{"formula": "ZrCu2Al", "sg": "P63/mmc", "xc": "r2SCAN+SOC", "D(E) averaged from about 0.2 eV below to about 0.2 eV above E_F [states/eV per atom]": 0.349}
{"formula": "CdTe", "case": "+3% [110] uniaxial strain", "xc": "Stillinger-Weber (force field)", "volume [Å³/atom]": 34.4, "experimental value": "unstrained CdTe (F-43m): volume = 34.01 Å³/atom (diffraction)"}